B20 CoGe (P213) by GGA-PBEsol -> volume 11.9 Å³ per atom
TiHfCaBaO6 (I-4), -4.5% biaxial strain in the (001) plane, other dimensions held by MACE-MPA-0 (machine-learned potential) -> energy relative to the unstrained cell 67.68 meV/atom, mean in-plane stress, positive in tension -20.30 GPa
Pb2BiTaO6 (Amm2), +2.4% biaxial strain in the (001) plane, other dimensions held by GGA-PBE -> energy relative to the unstrained cell 9.560 meV/atom, mean in-plane stress, positive in tension 3.678 GPa
cubic BN by GGA-PBEsol -> density 3.511 g/cm³, mean distance to the nearest neighbour 1.562 Å, lattice constant a 3.607 Å, mean distance from the N site to its 4 nearest neighbours 1.562 Å [lab value: density = 3.48 g/cm³ (cubic, theoretical full density), a = 3.62 Å (zincblende, 298 K)]
PtSi (F-43m), at 12 GPa by r²SCAN -> volume 18.1 Å³ per atom [lab value: PtSi (Pnma) at ambient pressure: volume = 14.79 Å³/atom (diffraction)]
Sb4S3SeTe2, 2D form, +2.4% uniaxial strain in its plane, at right angles to a shortest lattice vector by LDA (remark: doubtful) -> electron affinity 4.93 eV
W3VS5Se3 (P3m1) by optB86b-vdW -> net moment 0.06 μB per atom
Sc4ZnMgO8 (F-43m), on the lattice of MgZnIn4O8 by r²SCAN -> hole mass (harmonic mean over directions) 1.134 m_e
Nb5N6 (P63/mcm), +3% biaxial strain in the (11-20) plane by LDA -> volume 11.2 Å³ per atom [lab value: unstrained Nb5N6 (P63/mcm): volume = 11.02 Å³/atom (diffraction)]
ScBi2S4I (P4/mmm) by optB86b-vdW -> density of states within about 0.2 eV of the Fermi level 0.136 states/eV per atom
CdZnTe2 (R3m) by MACE-MPA-0 (machine-learned potential) -> lowest optical phonon at the zone centre (negative if imaginary) 32.08 cm⁻¹
MoW2GeSi5 (Cm), +1% biaxial strain in the (001) plane by r²SCAN -> lattice constant a 7.949 Å, lattice constant b 4.613 Å, lattice constant c 7.901 Å, density 8.972 g/cm³, mean distance to the nearest neighbour 2.596 Å, shortest distance from W to its first shell of neighbours 2.574 Å
PtFe6Ge (P4/mmm) by revPBE -> density of states within about 0.2 eV of the Fermi level 0.772 states/eV per atom, spin polarisation near the Fermi level -32.60 %, largest spin moment on one atom 2.624 μB
AlSc2YN4 (Cm) by GGA-PBEsol -> mean distance from the Al site to its 6 nearest neighbours 2.152 Å
CrVO4 (Cmmm) by LDA -> density of states within about 0.2 eV of the Fermi level 0.417 states/eV per atom, spin polarisation near the Fermi level 72.58 %, largest spin moment on one atom 2.005 μB [lab value: CrVO4 (Cmcm): ordered moment = 2.1 μB (powder, for Cr, 4.2 K, low-resolution neutron diffraction)]
wurtzite ZnO (P63mc) by GGA-PBE -> bulk modulus 129 GPa [lab value: bulk modulus = 138.9 GPa (zincite, polycrystal, 298 K, isothermal, 99% dense, ultrasonic interferometry)]
A-type Nd2O3 by GGA-PBEsol -> volume 14.5 Å³ per atom [lab value: Nd2O3 (P321): volume = 15.35 Å³/atom (diffraction)]
MnFePt2 (Pmmm) by optB86b-vdW (remark: doubtful: it includes the strain energy of another functional's geometry) -> energy of formation -0.30 eV per atom
Al3InP2As2 (Pmm2), +0.8% uniaxial strain along [100] by GLLB-SC -> mean electron mass 0.31 electron masses
Mo2SSe2Te (P3m1), +1.5% biaxial strain in the (0001) plane by PBE+D3(BJ) -> strain normal to the (0001) plane -0.589 %
Pb2MnSr (I4/mmm) by PW91 (remark: not the ground state) -> density of states within about 0.2 eV of the Fermi level 0.794 states/eV per atom, spin polarisation near the Fermi level -15.29 %, largest spin moment on one atom 3.835 μB
Fe2PtNi5 (Pmmm), -3.6% biaxial strain in the (100) plane, other dimensions held by GGA-PBEsol -> density of states within about 0.2 eV of the Fermi level 0.817 states/eV per atom, spin polarisation near the Fermi level -57.27 %, largest spin moment on one atom 2.806 μB, mean in-plane stress, positive in tension -22.43 GPa
InBiGaAlSb4 (Ama2) by GGA-PBEsol -> energy of formation 0.06 eV per atom
AgNiAsCl (R3m), -1.5% biaxial strain in the (0001) plane by vdW-DF-cx -> volume 17.4 Å³ per atom
Na3OI (Pm-3m), +2.4% biaxial strain in the (001) plane, other dimensions held by GGA-PBE (remark: without LO-TO splitting) -> top optical phonon 295 cm⁻¹
ZnCdMg2O4 (P4mm), +0.8% uniaxial strain along [110] by MACE-MPA-0 (machine-learned potential) -> energy relative to the unstrained cell 0.250 meV/atom, uniaxial stress, positive in tension 0.894 GPa
cubic perovskite HfSrO3 by TPSS -> volume 14.1 Å³ per atom
ZrO2 (Ccce), on the lattice of TiO2 by HSE -> theoretical band gap 5.53 eV [lab value: unstrained ZrO2 (phase not stated): band gap = 5.8 eV]
TaW3Se5Te3 (Pm) by LDA (remark: doubtful) -> density of states within about 0.4 eV of the Fermi level 0.301 states/eV per atom
NiCoRu2Si8 (P4mm), at 6 GPa by GGA-PBE -> change in volume -3.466 %
SnSi3O8 (C2), on the lattice of GeSi3O8 by GGA-PBEsol -> mean distance to the nearest neighbour 1.651 Å, mean distance from the Sn site to its 4 nearest neighbours 1.945 Å
AlIn3As4 (Amm2) by PET-MAD-S 1.6 (machine-learned potential) -> volume 26.9 Å³ per atom